Crystal; Space group; Case; Method; Remark; Result; measured
Zn2SeS; P3m1; -; PW91; -; computed minimum direct energy gap 1.423 eV; -
Ga2AlNAs2; No. 119; -; PBE+D4; doubtful; "isotropic shear modulus μ (Hill approximation) 46.14 GPa; E_Hill 118.2 GPa; single-crystal elastic constant C11 161.3 GPa; single-crystal elastic constant C12 42.28 GPa; single-crystal elastic constant C13 65.96 GPa; single-crystal elastic constant C33 138.8 GPa"; -
ordered Ga0.8Al0.2As; No. 82; -; PBE+D3; -; effective mass of electrons 0.04 mₑ; -
Ce2NiSi3; No. 187; under uniaxial strain of +1.5% in the [11-20] direction; SevenNet-l3i5 (machine-learned potential); -; mean atomic volume 19 Å³/atom; -
antiperovskite Co3InN; -; uniaxial [111] strain of +2%, laterally clamped; RPBE; -; net magnetic moment μ 0.6 Bohr magnetons per atom; -
half-Heusler NiMnSb; -; under 15 GPa pressure; DFT (r2SCAN); -; "electronic DOS in a window of about ±0.2 eV centered on the Fermi energy 0.195 states/eV per atom; Fermi velocity averaged over the Fermi surface 9.896 10⁵ m/s; spin polarization ratio near the Fermi energy 98.71 %; highest spin magnetic moment among all atomic sites 3.750 Bohr magnetons"; NiMnSb (half-Heusler, F-43m) at ambient pressure: ordered moment = 3.85 μB (for Mn, spin moment only, XMCD sum rules)
Ca2GeCrO5; No. 8; -; DFT (r2SCAN); -; highest spin magnetic moment among all atomic sites 3.720 Bohr magnetons; -
Y3Pd4; No. 148; under 4 GPa pressure; DFT (PBE); -; "unit cell dimension a 13.08 Å; lattice parameter c 5.701 Å; theoretical density 8.169 g/cm^3; mean distance to the closest neighbouring atom 2.843 Å; minimum first-shell distance around Y 2.842 Å; largest Y–ligand distance in the first coordination shell 3.425 Å"; -
IrPtO4; No. 164; -; PBE+D3(BJ); -; "electronic DOS in a window of about ±0.2 eV centered on the Fermi energy 0.445 states/eV per atom; isotropic shear modulus μ (Hill approximation) 48.29 GPa; E_Hill 120.6 GPa; single-crystal elastic constant C11 359.2 GPa; single-crystal elastic constant C12 108.7 GPa; single-crystal elastic constant C13 23.71 GPa"; -
Pt4GeSi3; R3; on the lattice of Ni4GeSi3; SCAN; -; electronic DOS in a window of about ±0.2 eV centered on the Fermi energy 0.233 states/eV per atom; -
ordered Bi2Se0.75S0.25; No. 156; under uniaxial strain of +1.6% in the [0001] direction; GFN1-xTB (tight binding); doubtful: it relaxed to a cell whose proportions differ from the given one's by over 8%; mean atomic volume 28 Å³/atom; -
1T-PtSe2; No. 164; -; PBE+D3(BJ); -; mean atomic volume 20 Å³/atom; volume = 20.18 Å³/atom (diffraction)
BiSbSe3; R3m; -; DFT (r2SCAN); doubtful: it includes the strain energy of another functional's geometry; formation energy 0.1 eV/atom; -
Ir2PtNiSi4; No. 38; -; PET-OMat-S (machine-learned potential); without LO-TO splitting; highest phonon wavenumber at q = 0 (without LO–TO splitting) 415 1/cm; -
In2ScLaO6; No. 187; -; DFT (PBE); -; "isotropic shear modulus μ (Hill approximation) 26.84 GPa; E_Hill 74.94 GPa; single-crystal elastic constant C11 177.6 GPa; single-crystal elastic constant C12 152.3 GPa; single-crystal elastic constant C13 66.97 GPa"; -
ErPt5; P6/mmm; -2.4% uniaxial strain along [11-20]; DFT (PBEsol); -; "lattice parameter c 4.412 Å; theoretical density 18.03 g/cm^3; mean distance to the closest neighbouring atom 2.692 Å; minimum first-shell distance around Er 3.001 Å; largest Er–ligand distance in the first coordination shell 3.445 Å; mean ε_trans 0.712 %"; -
FeSi-type RuSi; P213; +0.75% biaxial strain in the (001) plane; DFT (r2SCAN); -; "energy difference ΔE with respect to the unstrained lattice 1.402 meV/atom; direction-averaged in-plane stress σip (positive for tension) 2.289 GPa"; -
Ni2In2Bi; No. 156; -; DFT (r2SCAN); -; electronic DOS in a window of about ±0.2 eV centered on the Fermi energy 0.500 states/eV per atom; -
Sn2SiGeO8; No. 47; -; HSE06@PBE; -; computed band-gap energy 2.9 eV; -
Y3Ni3Ga8; Cm; -; DFT (PBE); -; formation energy -0.6 eV/atom; -
Cd2AsCl; No. 166; under 2 GPa pressure; DFT (PBE); -; "electronic DOS in a window of about ±0.2 eV centered on the Fermi energy 0.204 states/eV per atom; Fermi velocity averaged over the Fermi surface 5.840 10⁵ m/s"; -
MnPtS4; No. 10; -; DFT (LDA); -; mean atomic volume 16 Å³/atom; -
SiSn; R-3m; -; SevenNet-0 (machine-learned potential); -; frequency of the lowest Γ-point optical mode (negative values denote imaginary frequencies) 62.97 1/cm; -
SnZnO2; No. 99; under 1 GPa pressure; HSE06@PBE; -; computed band-gap energy 1.6 eV; -